Computed values

Formula, Space group, System, Theory, Remark, Result, lab value
anatase TiO2, I41/amd, -, PBE, -, mean atomic volume 11.7 Å3/atom, volume 11.17 Å³/atom (diffraction)
trigonal NbHf2O6, "P-3m1, No. 164", -, SevenNet-l3i5 (machine-learned potential), -, compression modulus 257 GPa, -
orthorhombic InS, "Pnnm, No. 58", +1.2% isotropic strain within the (100) plane, PBE, -, mean atomic volume 26.0 Å3/atom, unstrained InS (Pnnm): volume 23.29 Å³/atom (diffraction)
rhombohedral LaRbAsCl, "R3m, No. 160", -1% isotropic strain within the (0001) plane, PBEsol, -, energy difference ΔE with respect to the unstrained lattice 1.343 meV atom⁻¹; average in-plane stress (tensile positive) -0.621 GPa, -
rhombohedral ZnK4P2, "R-3m, No. 166", +1.5% isotropic strain within the (0001) plane, PBEsol, -, lattice parameter along the a axis 5.661 angstrom; cell length c 25.78 angstrom; crystal density 1.975 g cm⁻³; mean nearest-neighbor separation 2.816 angstrom; min. Zn–1NN distance 2.196 angstrom; distance from Zn to its farthest first-shell neighbor 2.196 angstrom, "unstrained ZnK4P2 (R-3m): a = 5.664 Å (single crystal, single-crystal X-ray diffraction)"
β-Ga2O3, "C2/m, No. 12", -, PBEsol, -, mean atomic volume 10.7 Å3/atom, "volume 10.44 Å³/atom (273 K, diffraction)"
Ca2TiVO6, P4/mmm, at 6 GPa, r2SCAN, doubtful, magnetic moment 0.10 μ_B/atom, -
rhombohedral Nb2LiKO6, "R3, No. 146", -, MACE-MPA-0 (machine-learned potential), -, compression modulus 50 GPa, -
monoclinic Co3La2Si2, "P21/c, No. 14", -, PBE, -, formation energy per atom -0.52 eV per atom, -
Bi2S3, Pnma, +2% uniaxial strain along [010], PET-MAD-S 1.6+D3(BJ) (machine-learned potential), -, energy difference ΔE with respect to the unstrained lattice 2.032 meV atom⁻¹; longitudinal stress in uniaxial tension (+) or compression (−) 1.301 GPa, -
monoclinic GaB4P5, "Cm, No. 8", -, GFN1-xTB (tight binding), -, mean atomic volume 13.8 Å3/atom, -
monoclinic PtTaTe4, "P2/m, No. 10", -, PET-OMAD-S (machine-learned potential), doubtful: it includes the strain energy of another functional's geometry, formation energy per atom -0.21 eV per atom, -
tetragonal SnCdO2, "P4/nmm, No. 129", under 2 GPa, GLLB-SC, -, directional harmonic mean hole mass ⟨1/mh*⟩⁻¹ 0.819 m₀, -
orthorhombic CuO, "Cmce, No. 64", -, r2SCAN+rVV10, -, formation energy per atom -0.65 eV per atom, "CuO (C2/c): formation enthalpy -156 kJ/mol, or -0.808 eV/atom (298 K)"
rhombohedral AlIn3O6, "R3, No. 146", -, MACE-MPA-0+D3(BJ) (machine-learned potential), -, compression modulus 174 GPa, -
polar orthorhombic HfO2, "Pca21, No. 29", -3.6% isotropic strain within the (001) plane, RPBE, -, mean atomic volume 10.9 Å3/atom, unstrained HfO2 (P21/c): volume 11.53 Å³/atom (diffraction)
orthorhombic TaZrSi2, "Pmc21, No. 26", -, PBE, -, "near-Fermi-level density of states (DOS, window half-width ≈ 0.4 eV) 0.439 states/eV per atom", -
trigonal MoNbTa, "P3m1, No. 156", -, WC+SOC, -, "near-Fermi-level density of states (DOS, window half-width ≈ 0.2 eV) 0.955 states/eV per atom; mean Fermi speed 4.730 10⁵ m/s", -
InN, -, -, PBEsol0, -, calculated lowest direct band-gap energy E_dir 1.170 eV, "band gap 0.7 eV (300 K, direct)"
hexagonal Ge3Si3N8, "P-6, No. 174", -1% isotropic strain within the (0001) plane, PBEsol, -, calculated lowest direct band-gap energy E_dir 3.340 eV, -
hexagonal NbCrSe4, "P-6m2, No. 187", -, LDA, doubtful, mean atomic volume 19.3 Å3/atom, -
GeSe, -, atomically thin sheet, LDA, -, valence band maximum below the vacuum level 4.40 eV, -
MgZnSn2O6, R3, -, HSE06@PBE, -, calculated VBM–CBM gap 3.51 eV, -
LiNbO3-type ZnGeO3, -, -, PBEsol, -, directional harmonic mean hole mass ⟨1/mh*⟩⁻¹ 2.443 m₀, -
Hf4C3N, Pm-3m, -, PBEsol, doubtful: it includes the strain energy of another functional's geometry, formation energy per atom -1.30 eV per atom, -
hexagonal TiPt6Si2, "P-6, No. 174", -3% isotropic strain within the (0001) plane, r2SCAN, -, "near-Fermi-level density of states (DOS, window half-width ≈ 0.2 eV) 0.214 states/eV per atom; energy difference ΔE with respect to the unstrained lattice 18.13 meV atom⁻¹; average in-plane stress (tensile positive) -6.453 GPa", -
rhombohedral WVN2, "R-3m, No. 166", under 20 GPa, LDA, doubtful, "near-Fermi-level density of states (DOS, window half-width ≈ 0.2 eV) 0.721 states/eV per atom; mean Fermi speed 3.836 10⁵ m/s", -
gamma-Ta5Si3, -, +2% isotropic strain within the (0001) plane, PBE, -, calculated VBM–CBM gap 0.00 eV, "unstrained Ta5Si3 (hexagonal, P63/mcm): band gap 0 eV (metallic, no gap)"
ScCuCo2S4, P4/mmm, -, PBE, -, formation energy per atom -0.43 eV per atom, -
monoclinic Al4B3P7, "Cm, No. 8", -, PBE, -, formation energy per atom -0.35 eV per atom, -
monoclinic GaIn2PAs2, "Cm, No. 8", -0.5% [001] uniaxial strain, PBEsol, -, energy difference ΔE with respect to the unstrained lattice 0.192 meV atom⁻¹; longitudinal stress in uniaxial tension (+) or compression (−) -0.452 GPa, -
tetradymite-type Sb2SeTe2, R-3m, "+1.5% biaxial strain in the (0001) plane, other dimensions held", LDA, without LO-TO splitting, maximum zone-center phonon frequency (no LO-TO splitting) 177 1/cm, "unstrained Sb2SeTe2 (rhombohedral tetradymite-type, R-3m): highest zone-centre phonon 168 cm⁻¹ (300 K, polarised micro-Raman)"